## orthorhombic Ba<sub>2</sub>SiO<sub>4</sub>
vdW-DF-cx results
theoretical VBM–CBM gap: 4.95 eV

## perovskite KCoF<sub>3</sub> (Pm-3m, #221)
HSE06+D3 results
remark: the highest polar mode's
frequency of the q = 0 transverse optical mode: 441 cm⁻¹

## ε-Cu3Sn (Cmcm)
PET-OMat (a learned potential that was trained on PBE), at its own relaxed structure and not DFT's results
heat of formation: 0.00 eV atom⁻¹
lab value: Cu3Sn (ε): formation enthalpy -30 kJ/mol

## CdI2-type ZrSe<sub>2</sub>
SCAN results
heat of formation: -1.53 eV atom⁻¹

## Ca<sub>2</sub>CuO<sub>3</sub> (Immm, #71)
optB88-vdW results
theoretical direct band gap: 0.45 eV

## Sr<sub>2</sub>ZnSn<sub>2</sub>OS<sub>6</sub> (P-42<sub>1</sub>m, #113)
rev-vdW-DF2 results
V/N: 24.7 Å³ per atom

## Na<sub>5</sub>Al<sub>3</sub>F<sub>14</sub> (P4/mnc, #128)
PET-OMat (a learned potential that was trained on PBE), at its own relaxed structure and not DFT's results
V/N: 12.2 Å³ per atom
lab value: volume 11.63 Å³/atom (diffraction)

## black orthorhombic CsPbI<sub>3</sub>
B3LYP results
V/N: 52.7 Å³ per atom
lab value: volume 44.51 Å³/atom (295 K, diffraction)